DFT results

Q: What does DFT (LDA) give for NiCrO4 (Cmcm) (-0.8% biaxial strain in the (001) plane)?
A: The length of lattice vector a is 5.341 Å, the lattice constant b is 7.801 Å, the c-axis lattice parameter is 5.977 Å, the calculated density is 4.659 g cm⁻³, the mean nearest-neighbor separation is 1.691 Å and the minimum first-shell distance around Ni is 1.864 Å.
Experiment gives NiCrO4 (Cmcm) a = 5.482, b = 8.237, c = 6.147 Å (diffraction, on the paper's own axes).

Q: What does DFT-PBE give for cubic Ag₂O?
A: The length of lattice vector a is 4.814 Å, the calculated density is 6.896 g cm⁻³ and the mean nearest-neighbor separation is 2.085 Å.
In experiments on it, a = 4.72 Å (cuprite) and the density is 7.22 g/cm³ (cubic, 298 K).

Task: estimate the PBE+U result for Li₄VO₄ (Cmcm, No. 63).
Answer: length of lattice vector a 8.027 Å, lattice constant b 7.271 Å and c-axis lattice parameter 6.222 Å

Task: estimate the DFT-PBE result for Co2PtPd (Cmmm) (+2% uniaxial strain along [001]).
Answer: length of lattice vector a 5.361 Å, lattice constant b 7.372 Å, c-axis lattice parameter 2.734 Å, calculated density 12.89 g cm⁻³, mean nearest-neighbor separation 2.657 Å and minimum first-shell distance around Pt 2.657 Å

Q: What does DFT-PBEsol give for BaMnPAs (I4/mmm, No. 139) (-1.6% biaxial strain parallel to (110))?
A: The length of lattice vector a is 3.903 Å, the c-axis lattice parameter is 22.72 Å, the calculated density is 5.725 g cm⁻³, the mean nearest-neighbor separation is 2.657 Å, the minimum first-shell distance around Ba is 3.261 Å and the first-shell Ba bond distance (max.) is 3.903 Å.

Q: What does DFT-PBEsol give for delafossite CuInO₂?
A: The length of lattice vector a is 3.310 Å, the c-axis lattice parameter is 17.31 Å, the calculated density is 6.380 g cm⁻³, the mean nearest-neighbor separation is 1.915 Å, the minimum first-shell distance around In is 2.186 Å and the first-shell In bond distance (max.) is 2.186 Å.
As measured, it has a = 3.292, c = 17.388 Å (delafossite).

Task: estimate the DFT-PBEsol result for Si₂CGe (R3m, No. 160).
Answer: length of lattice vector a 3.405 Å, c-axis lattice parameter 35.58 Å, calculated density 3.926 g cm⁻³ and mean nearest-neighbor separation 2.054 Å

Task: estimate the r2SCAN+D3(BJ) result for ordered WSe₁.₅S₀.₅ (Cm, No. 8) (+0.8% biaxial strain parallel to (001)).
Answer: length of lattice vector a 11.41 Å, lattice constant b 6.585 Å, c-axis lattice parameter 7.480 Å, calculated density 8.710 g cm⁻³, mean nearest-neighbor separation 2.471 Å and minimum first-shell distance around W 2.408 Å

Task: estimate the DFT-PBEsol result for ordered Sn₀.₅Ge₀.₅ (F4̄3m, No. 216).
Answer: length of lattice vector a 6.113 Å, calculated density 5.564 g cm⁻³ and mean nearest-neighbor separation 2.647 Å

Task: estimate the DFT (LDA) result for ordered Ga₀.₅Al₀.₅P (P3m1, No. 156) (at 5 GPa).
Answer: length of lattice vector a 3.748 Å, c-axis lattice parameter 6.183 Å, calculated density 3.503 g cm⁻³, mean nearest-neighbor separation 2.300 Å, minimum first-shell distance around Al 2.300 Å and first-shell Al bond distance (max.) 2.318 Å

Task: estimate the DFT-PBEsol result for MnFeCo₃Ni₃ (P4mm, No. 99).
Answer: length of lattice vector a 3.483 Å, c-axis lattice parameter 6.959 Å, calculated density 9.118 g cm⁻³ and mean nearest-neighbor separation 2.446 Å

Q: What does DFT-PBE give for Ta₃VO₁₀ (Pm, No. 6)?
A: The length of lattice vector a is 3.928 Å, the lattice constant b is 3.817 Å, the c-axis lattice parameter is 12.82 Å, the calculated density is 6.510 g cm⁻³, the mean nearest-neighbor separation is 1.857 Å and the angle β between the conventional lattice vectors a and c is 90.09 degrees.

Q: What does PBE+U give for VCr2O6 (P42/mnm)?
A: The length of lattice vector a is 4.561 Å and the c-axis lattice parameter is 8.837 Å.

Q: What does DFT-PBE give for Ta₂Nb₄C₃ (P3̄m1, No. 164) (uniaxial [11̄00] strain of -1.5%)?
A: The length of lattice vector a is 3.101 Å, the c-axis lattice parameter is 14.98 Å, the calculated density is 10.14 g cm⁻³, the mean nearest-neighbor separation is 2.179 Å, the minimum first-shell distance around Ta is 2.178 Å and the first-shell Ta bond distance (max.) is 2.196 Å.

Task: estimate the DFT-PBE result for InGa₂As₂Sb (P3m1, No. 156).
Answer: length of lattice vector a 4.271 Å, c-axis lattice parameter 10.59 Å, calculated density 5.219 g cm⁻³ and mean nearest-neighbor separation 2.585 Å

Q: What does DFT-r2SCAN give for delafossite CuRhO2 (R-3m)?
A: The length of lattice vector a is 3.089 Å, the c-axis lattice parameter is 17.07 Å, the calculated density is 7.008 g cm⁻³, the mean nearest-neighbor separation is 1.887 Å, the minimum first-shell distance around Cu is 1.833 Å and the first-shell Cu bond distance (max.) is 1.833 Å.
In the lab, it shows a = 3.075, c = 17.165 Å (diffraction).